BaAg2Sn2 (I4/mmm): theory against experiment

Density. Calculations give 7.09 g/cm³ with DFT (PBE), 7.25 g/cm³ with DFT (r2SCAN), 7.4 g/cm³ with r2SCAN+rVV10 and 7.541 g/cm³ with DFT (PBEsol). Experiment gives 7.47 g/cm³ (ThCr2Si2 type, X-ray density, X-ray diffraction).

Lattice constant c. Calculations give 11.52 Å with DFT (r2SCAN) and 11.37 Å with DFT (PBEsol). In the lab it is 11.35 Å (single crystal, single-crystal X-ray diffraction).

Lattice constant a. Calculations give 4.844 Å with DFT (r2SCAN) and 4.783 Å with DFT (PBEsol). Measurements give 4.81 Å (diffraction).

Volume. Calculations give 27.04 Å³/atom with DFT (r2SCAN), 26.31 Å³/atom with WC, 27.85 Å³/atom with SevenNet-l3i5 (machine-learned potential), 26.99 Å³/atom with r2SCAN+SOC, 27.21 Å³/atom with hybrid DFT (HSE06), 26 Å³/atom with DFT (PBEsol), 27.66 Å³/atom with DFT (PBE), 24.84 Å³/atom with PBEsol+D3(BJ), 28.52 Å³/atom with optB88-vdW, 26.52 Å³/atom with r2SCAN+rVV10, 27.41 Å³/atom with r2SCAN-L, 25.98 Å³/atom with PET-OMAD-S (machine-learned potential), 27.06 Å³/atom with HISS and 27.17 Å³/atom with PET-MAD-S 1.6 (machine-learned potential). Experiment gives 26.26 Å³/atom (diffraction).